According to hybrid DFT (HSE06), the (100) face of Nb$_{3}$Si$_{2}$ (space group P4/mbm) (10.1 Å slab) has a theoretical band gap of 0.0 eV.
At the hybrid DFT (HSE06) level, the (100) face of Cu$_{2}$Ge (space group P4/nmm) (9.2 Å slab) shows a theoretical band gap of 0.0 eV.
According to optB88-vdW, the (100) face of In$_{2}$GaAl$_{2}$As$_{5}$ (space group C2) (13.9 Å slab) has a theoretical band gap of 1.0 eV.
At the DFT-LDA level, ScWN$_{3}$ (space group P2$_{1}$/m) shows a theoretical band gap of 1.5 eV.
At the hybrid DFT (HSE06) level, the (10-10) surface of Cs2LiCrBr6 (space group P-3m1) (6.4 Å film) shows a theoretical band gap of 2.9 eV.
At the HISS level, CdClI (space group P2$_{1}$/m) shows a theoretical band gap of 3.9 eV.
At the hybrid DFT (HSE06) level, Cu$_{3}$AgCd$_{2}$Ge$_{2}$Te$_{8}$ (space group C2) shows a theoretical band gap of 0.6 eV.
According to DFT (r2SCAN), the (100) face of MoCr$_{3}$Rh$_{4}$ (space group I4/mmm) (5.6 Å slab) (remark: not the ground state; doubtful) has a theoretical band gap of 0.0 eV.
At the PBE0@PBE level, a 2D slab of 6H-PbI$_{2}$ (layer number N = 1) shows a theoretical band gap of 4.0 eV. In the lab, PbI2 (R-3m) shows a band gap of 2.8 eV (film, 2 layers, scanning tunnelling spectroscopy).
At the DFT-LDA level, a 2D slab of HfSSe (space group C2/m) (5L) shows a theoretical band gap of 0.6 eV.
At the hybrid DFT (HSE06) level, Mg2PbF6 (space group P-31m) shows a theoretical band gap of 6.7 eV.
According to WC, CdHg$_{3}$S$_{4}$ (space group Pm$\bar{3}$m) has a theoretical band gap of 0.0 eV.
At the DFT-LDA level, the (11$\bar{2}$0) face of TiSi$_{2}$C$_{3}$ (space group P3m1) (4.7 Å slab) shows a theoretical band gap of 0.0 eV.
At the r²SCAN+D3(BJ) level, a 2D slab of PtPdTe$_{3}$S (space group P3m1) (2L) shows a theoretical band gap of 0.0 eV.
At the DFT (PBEsol) level, the (11$\bar{2}$0) face of Fe$_{4}$Ni$_{3}$ (space group R3m) (6.2 Å slab) shows a theoretical band gap of 0.0 eV.
At the WC level, a (100) film of BaAuSn (about 10 Å thick (on the ordered crystal's own axes)) shows a theoretical band gap of 0.0 eV.
According to BEEF-vdW, Co4Fe4Pd3PtNi4 (space group C2/m) has a theoretical band gap of 0.0 eV.
According to DFT (r2SCAN), CaMn$_{2}$Bi$_{2}$ (space group P2$_{1}$/m) (remark: not the ground state) has a theoretical band gap of 0.0 eV.
According to DSH, Rb$_{2}$TeCl$_{4}$I$_{2}$ (space group I4/m) has a theoretical band gap of 3.4 eV.
According to hybrid DFT (HSE06), Ga3PAsSb (space group Cmc21) has a theoretical band gap of 1.0 eV.
According to hybrid DFT (HSE06), BaSrZn$_{2}$Sn$_{2}$ (space group P$\bar{3}$m1) has a theoretical band gap of 0.0 eV.
According to AM05, the (10$\bar{1}$0) face of LaPdAg$_{2}$In$_{4}$ (space group R$\bar{3}$m) (4.0 Å slab) has a theoretical band gap of 0.0 eV.
According to r²SCAN+SOC, the (100) surface of ZrAsS (space group Immm) (8.9 Å film) has a theoretical band gap of 0.0 eV.
According to hybrid DFT (HSE06), a (10-10) film of RuCoCu (about 9 Å thick) has a theoretical band gap of 0.0 eV.